With r2SCAN, we obtain for NaAgCd$_2$In$_2$S$_6$ in Pm (1/1 superlattice) a m$_e$* of 0.18 mₑ.
Calculations on PdNiGe in P4/nmm with RPA@r2SCAN yield a heat of formation of -0.44 eV/atom.
With r2SCAN, we obtain for Mg$_4$Y$_6$AlZn in P2/c (2/2 superlattice) an atomic volume of 25.9 Å^3/atom.
With PBEsol, we obtain for WMoRu$_2$ in P4/mmm a heat of formation of 0.06 eV/atom.
With vdW-DF-cx, we obtain for a sheet of LaFI2 (two layers, parallel, I over I) an electron affinity χ of 3.90 eV.
With PBEsol, we obtain for FeCoNi$_3$ in R3m an electronic density of states near the Fermi level (within about 0.4 eV) of 1.164 states/eV per atom, a spin polarisation of the electronic states near the Fermi level of -53.22 % and a largest local magnetic moment (spin contribution) of 2.415 μB.
With r2SCAN, we obtain for SnGeSe$_4$ in I$\bar{4}$ (1/1 superlattice) an atomic volume of 30.3 Å^3/atom.
With PET-OMAD-S+D3(BJ) (machine-learned potential), we obtain for chalcopyrite AgGaS$_2$ in I$\bar{4}$2d an atomic volume of 20.3 Å^3/atom. When it is measured, the volume is 21.15 Å³/atom (diffraction).
Calculations on CuHg2GaS4 in I-42m with HSE06 yield a calculated energy band gap of 1.05 eV.
With r2SCAN, we obtain for D019 Ti3Sn in P63/mmc an electronic density of states near the Fermi level (within about 0.4 eV) of 1.106 states/eV per atom.
With mTASK, we obtain for ZnSiO$_3$ in R3c a calculated energy band gap of 5.72 eV.
With optB88-vdW, we obtain for CaRhSi in P4/nmm (remark: doubtful: it includes the strain energy of another functional's geometry) a heat of formation of -0.85 eV/atom.
Calculations on PtAuAg$_2$ in R3m with MACE-MPA-0 (machine-learned potential) yield an elastic stiffness coefficient c$_{44}$ of 26.16 GPa, a polycrystalline Poisson's ratio ν (Hill average) of 0.371, a longitudinal sound velocity v$_l$ (polycrystalline) of 3.465 km/s, a transverse elastic wave velocity in the polycrystal of 1.567 km/s and a θ$_D$ from the mean sound velocity of 204.0 K.
Calculations on V$_3$Mo$_3$Sn$_2$ in R32 (1/1 superlattice) with HLE17 yield an electronic density of states near the Fermi level (within about 0.4 eV) of 0.747 states/eV per atom.
With r2SCAN, we obtain for rutile-type ZrO$_2$ in P4$_2$/mnm an atomic volume of 12.9 Å^3/atom. When ZrO2 (P21/c) is measured, the volume is 11.72 Å³/atom (diffraction).
With TPSS, we obtain for Z-phase NbCrN an electronic density of states near the Fermi level (within about 0.4 eV) of 0.383 states/eV per atom.
With PBEsol, we obtain for UCuP2 in P4/nmm a crystallographic density D$_x$ of 9.489 g/cm^3, a mean nearest-neighbour distance of 2.547 Å, a lattice parameter a of 3.685 Å, a unit-cell edge length c of 9.369 Å and an average distance from Cu to its 4 nearest neighbors of 2.390 Å. In the lab, UCuP2 (tetragonal) shows a density of 9.01 g/cm³.
With PET-OMAD-S (machine-learned potential), we obtain for Zr2Cu2SiGeP2 in P-4m2 (1 + 1 superlattice) a heat of formation of -0.80 eV/atom.
Calculations on Hg$_2$Cd$_2$S$_2$TeSe in R3m (1/1 superlattice) with r2SCAN yield an atomic volume of 29.0 Å^3/atom.
With r2SCAN, we obtain for Ta2Rh2Cu2Ni3Pt3 in R3m (1 + 1 superlattice) an electronic density of states near the Fermi level (within about 0.4 eV) of 0.949 states/eV per atom.
Calculations on CsKRuI6 in F-43m (1 + 1 superlattice) with SevenNet-l3i5 (machine-learned potential) yield a bulk elastic modulus of 8 GPa.
Calculations on Pd$_2$AgHg in P4/mmm with r2SCAN yield a heat of formation of -0.17 eV/atom.
Calculations on Mo$_4$Ir$_2$PtAg in Pmm2 with SG4 yield an electronic density of states near the Fermi level (within about 0.4 eV) of 0.593 states/eV per atom.
With AM05, we obtain for chalcopyrite CuInS2 in I-42d an atomic volume of 21.2 Å^3/atom. In the lab, it shows a volume of 21.04 Å³/atom (diffraction).
With GFN1-xTB (tight binding), we obtain for Ga$_4$P$_2$AsSb in I$\bar{4}$ a θ$_D$ from the mean sound velocity of 298.4 K.
With r2SCAN, we obtain for Fe$_3$Pt$_4$Ni in I4/mmm a net magnetization of 1.53 μB/atom.
With PBEsol, we obtain for YLuBi$_2$O$_8$ in P$\bar{1}$ (2/2 superlattice) a heat of formation of -2.07 eV/atom.
Calculations on Nb4C3 in R-3m with PBEsol yield an electronic density of states near the Fermi level (within about 0.4 eV) of 0.351 states/eV per atom.
With PBEsol, we obtain for YGaGe in P2/c (2/2 superlattice) a calculated energy band gap of 0.00 eV.
With PBEsol, we obtain for Hf2TaNbCr8 in P-4m2 (1 + 1 superlattice) a bulk elastic modulus of 230 GPa.
With MACE-MPA-0 (machine-learned potential), we obtain for Fe$_4$Al$_3$Si in P4/mmm a bulk elastic modulus of 173 GPa.
Calculations on InS in Pnnm with r2SCANh yield a strong optical absorption onset E$_{onset}$ at 10 μm⁻¹ of 2.855 eV, a spectral reflectance at 589 nm of 24.96 %, a real part of the complex refractive index at 589 nm of 2.997, an extinction coefficient at 589 nm of 0.000, a real part of the complex refractive index at 193 nm of 2.004 and an extinction coefficient at 193 nm of 2.031.